Calculated properties

## rubidium lithium iridium bromide (Rb2LiIrBr6) in P-3m1, +2.4% equibiaxial strain in (11-20)
DFT (PBEsol) results
static dielectric constant: 8.5

## strontium gallium scandium sulfide (SrGaScS4) in P4/nbm, cell parameters taken from SrGaAlS4
r2SCAN meta-GGA results
⟨dNN⟩: 2.448 Å
mean Sc-site bond distance (CN = 4): 2.393 Å

## CdAl4P4Te in R3m, -2% uniaxial strain along [11-20]
SevenNet-0 (machine-learned potential) results
remark: without LO-TO splitting
ω_max(Γ): 410 cm^-1

## HfTiZr2S2Se6 in P1
rVV10 results
remark: doubtful: the gap is so narrow that the bands may be inverted
mh* (harmonic average over directions): 0.428 m0

## ordered In0.25Al0.75P0.5Sb0.25As0.25 in Amm2
PET-MAD-S 1.6 (machine-learned potential) results
minimum optical phonon frequency ω_min at the Γ point (imaginary modes negative): 41.67 cm^-1

## ordered Hg0.25Zn0.25Cd0.5Te in Pmm2
HSE06 hybrid DFT results
density ρ: 6.176 g cm⁻³
⟨dNN⟩: 2.755 Å
lattice parameter a: 4.559 Å
b: 9.120 Å
lattice constant c: 6.474 Å
avg. distance from Zn to its 4 NNs: 2.689 Å

## Ca2BiSb2 in Immm, -1.2% biaxial strain in the (100) plane
DFT (PBEsol) results
remark: without LO-TO splitting
ω_max(Γ): 193 cm^-1

## NiAs-type titanium(II) sulfide, [1-100] axis strained uniaxially by -1.2%
HSE06 hybrid DFT results
cell volume per atom: 14.4 A^3/atom
experiment: unstrained TiS (P63/mmc): volume 15.18 Å³/atom (diffraction)